| Compound | Space group | System | lab value | Functional | Remark | Result |
|---|---|---|---|---|---|---|
| cubic Zr3Cu2AlN | Fd-3m, No. 227 | - | - | GGA-PBEsol | - | crystallographic density Dx 6.99 g/cm³; E_hull (compound itself excluded from the hull) -33 meV per atom; density of states at the Fermi level 0.92 per eV per atom |
| TaNbFeOsSb2 | Pmm2 | - | - | r²SCAN | - | ΔEf -0.27 eV/atom |
| monoclinic Gd2Si2O7 (gadolinium pyrosilicate) | C2/m, No. 12 | - | - | r²SCAN | - | frequency of the softest optical mode at the Brillouin-zone center 75 cm-1 |
| tetragonal TiSnO3 | I4, No. 79 | - | - | r²SCAN | - | shear modulus 38 GPa; modulus of elasticity in tension 95 GPa |
| Mg4VO5 | I4/mmm | temperature: 300 | - | r2SCAN+U | - | relative weight of four-phonon processes in the scattering of heat-conducting phonons at 300 K (r2SCAN+U Boltzmann transport) 7.6 %; phonon mean free path at 50% cumulative lattice thermal conductivity at 300 K (BTE, r2SCAN+U) 36.4 nm; enhancement of lattice thermal conductivity by isotopic purification at 300 K (r2SCAN+U) 5.7 % |
| ZnSnTe2 | R3m | temperature: 300 | - | Boltzmann equation in r2SCAN+rVV10 | - | orientation-averaged phonon thermal conductivity at 300 K from r²SCAN Boltzmann transport calculations 2.13 W/(m·K); smallest principal value of the lattice thermal conductivity tensor at 300 K from the Boltzmann transport equation with r²SCAN 1.46 W/(m·K); κL,max/κL,min at 300 K (r2SCAN, BTE) 1.69; ⟨Γ/ω⟩ (phonon BTE, r2SCAN, 300 K) 1.89 %; proportion of κL due to wave-like phonon tunnelling at 300 K (Boltzmann equation, r2SCAN) 2.05 % |
| Cs8AuTl6In5 | C2/c | - | - | r2SCAN+rVV10 | - | ΔEf -0.27 eV/atom |
| monoclinic Zr2OsPtSb2 (101) | P21/m, No. 11 | - | - | r²SCAN | - | E_surf 0.97 J/m² |
| ScFePt2 | P4/mmm | - | - | GGA-PBEsol | - | ρph(300 K) along the most conductive axis 10.81 μΩ cm; abs(mean current spin polarization), e–ph scattering only 0.00 %; maximum spin polarization of the phonon-limited current over all directions 0.00 % |
| orthorhombic BeGa2GeN4 | Pmn21, No. 31 | - | - | r²SCAN | - | ΔEf -0.69 eV/atom |
| trigonal La3CuNi2O9 | P-3c1, No. 165 | wavelength: 633, thickness: 10 | - | r²SCAN | - | average 400–700 nm optical absorption per particle volume for a small spherical nanoparticle in water 26.1 μm² per μm³; average 700–1350 nm optical absorption per particle volume for a small spherical nanoparticle in water 10.2 μm² per μm³; mean imaginary relative permittivity ε″ due to interband transitions in the 800–2500 nm range 5.4 |
| tetragonal AcCdPO | P4/nmm, No. 129 | - | - | r²SCAN | - | crystallographic density Dx 7.54 g/cm³; E_hull (compound itself excluded from the hull) -84 meV per atom; cohesive energy of the solid 4.70 eV/atom |
| LaAgTi2O6 | Cmmm | - | - | r2SCANh, of the electrons alone, at long wavelengths | - | birefringence 0.025; n 2.418 |
| cubic Ba2BiAlO6 | Fm-3m, No. 225 | - | - | r²SCAN | - | ΔEf -2.45 eV/atom |
| Ba3Mg6Bi5Sb | P-3m1 | wavelength: 980, thickness: 1000, diameter: 20, bias: 1, gap: HSE06, bands: hse06 | - | HSE06, with r2SCAN's spin-orbit correction | - | computed band gap energy Eg of the photodiode material 0.58 eV |
| trigonal ordered WTe0.5Se1.5 | P3m1, No. 156 | - | - | r2SCAN+rVV10 | - | shear modulus 37 GPa; modulus of elasticity in tension 89 GPa |
| monoclinic Ag2SiO3 (silver metasilicate) | P21/c, No. 14 | - | - | HSE06 | - | computed band gap 1.91 eV |
| triclinic MgCrP2O7 | P-1, No. 2 | temperature: 600 | - | Boltzmann equation in the hybrid HSE06 | without scattering by spins | directionally averaged HSE06 κL at 600 K 2.7 W/(m·K); lattice thermal conductivity along the least conductive direction at 600 K (BTE, HSE06) 1.72 W/(m·K); highest-to-lowest directional ratio of lattice thermal conductivity κl at 600 K obtained by solving the BTE with HSE06 1.95 |
| rhombohedral Tm6IrPt6Au | R-3, No. 148 | - | - | r²SCAN | - | volume 19.6 A^3/atom |
| zinc-blende InP | F-43m | - | shear modulus 34.3 GPa (isotropic average of measured elastic constants), Young's modulus 89 GPa | r²SCAN | - | shear modulus 34 GPa; modulus of elasticity in tension 88 GPa |
| tetragonal ordered Mg0.25Hg0.25Cd0.5Se | I-42m, No. 121 | - | - | r2SCAN+rVV10 | - | κ_lat along the a axis at 300 K from the phonon Boltzmann equation in r2SCAN 1.39 W/(m·K); b-axis κl at T = 300 K obtained by solving the BTE with the r²SCAN functional 1.39 W/(m·K); κph ∥ c (300 K, BTE, r2SCAN) 1.32 W/(m·K); mean free path above which phonons carry half of the heat at 300 K (Boltzmann transport, r²SCAN) 44.1 nm; average LTC at 300 K excluding isotope scattering, from r2SCAN Boltzmann transport calculations 1.38 W/(m·K); relative weight of four-phonon processes in the scattering of heat-conducting phonons at 300 K (r2SCAN Boltzmann transport) 37.6 % |
| Ti6AlC4 | Cmcm | - | - | r²SCAN | - | volume 12.1 A^3/atom |
| Mg3CoO4 | R-3m | - | - | r2SCAN+U | the magnetic order is undecided | maximum local magnetic moment 2.62 μB; saturation magnetization 0.47 T; E(lowest non-FM order) − E(FM) 0.0 meV per magnetic atom |
| orthorhombic MoO(OH) | Pmn21, No. 31 | - | - | r2SCAN+U, with HSE06's ε∞ | - | static dielectric constant κ 9.7 |